Calculated properties

CsRbAg6Te4 (space group C2/m), +0.8% uniaxial strain along [001] / DFT (PBEsol) / atomic volume 35.6 Å3/atom
InGaSTe (space group Ima2), at 3 GPa / PBE0 / atomic volume 25.0 Å3/atom
tetragonal Mg3Lu4Al (space group #123), +2.4% biaxial strain in the (001) plane / HSE06 hybrid DFT / atomic volume 25.6 Å3/atom
monoclinic Y3Co2Pb3 (space group #12) / DFT (PBEsol) / atomic volume 22.7 Å3/atom
tetragonal Rh4AuMg3 (space group #141) / DFT (PBEsol) / atomic volume 14.8 Å3/atom
tetragonal Hf2RuGe2 (space group #127) / PET-OMat-S (machine-learned potential) / atomic volume 17.3 Å3/atom
CaCuZn2Se4 (space group I-42m) / DFT-LDA / atomic volume 23.7 Å3/atom
monoclinic Cu3AgZn2Si2Te8 (space group #5), +0.5% biaxial strain in the (010) plane / DFT (PBEsol) / atomic volume 26.9 Å3/atom
AuNiF6 (space group R-3) / r²SCAN+rVV10 / atomic volume 12.0 Å3/atom
orthorhombic In4NP2As (space group #25) / r2SCAN meta-GGA / atomic volume 23.4 Å3/atom
cubic Cs3LuF6 (space group #225) / DFT (PBEsol) / atomic volume 23.5 Å3/atom
cubic PdCu4Ag (space group #216) / r2SCAN meta-GGA / atomic volume 13.1 Å3/atom
orthorhombic RbAlS2 (space group #71) / HSE06 hybrid DFT / atomic volume 29.8 Å3/atom
C3H6N8O6 (space group P-1), at 2 GPa / rVV10 (remark: doubtful: the cell isn't fully relaxed) / atomic volume 8.9 Å3/atom; vs measured: C3H6N8O6 (P-1) at ambient pressure: volume = 10.13 Å³/atom (298 K, diffraction)
trigonal V6AlSn (space group #147) / DFT (PBEsol) / atomic volume 14.1 Å3/atom
monoclinic TaMoCr2C2 (space group #6) / HSE03 / atomic volume 11.3 Å3/atom
cubic Cs2NbI6 (space group #225), +2.4% biaxial strain in the (110) plane / r2SCAN meta-GGA / atomic volume 45.6 Å3/atom
triclinic C16H4F6P2Se2 (space group #2) / HSE06+D3 / atomic volume 13.2 Å3/atom
hexagonal Zr6RuIn2 (space group #189) / HSEsol / atomic volume 21.3 Å3/atom
triclinic Co4FePtNi12 (space group #2), -1% uniaxial strain along [100] / EAM (force field) / atomic volume 11.0 Å3/atom
rhombohedral LaFCl2 (space group #160), at 8 GPa / MACE-MPA-0+D3(BJ) (machine-learned potential) / atomic volume 19.6 Å3/atom
triclinic Ag3AuZn2O8 (space group #2) / HSE06 hybrid DFT / atomic volume 11.8 Å3/atom
orthorhombic Sr3SnH2 (space group #63) / DFT (PBEsol) / atomic volume 26.1 Å3/atom
hexagonal ScPdSn (space group #189), +1% uniaxial strain along [0001] / PET-OMat-S (machine-learned potential) / atomic volume 19.9 Å3/atom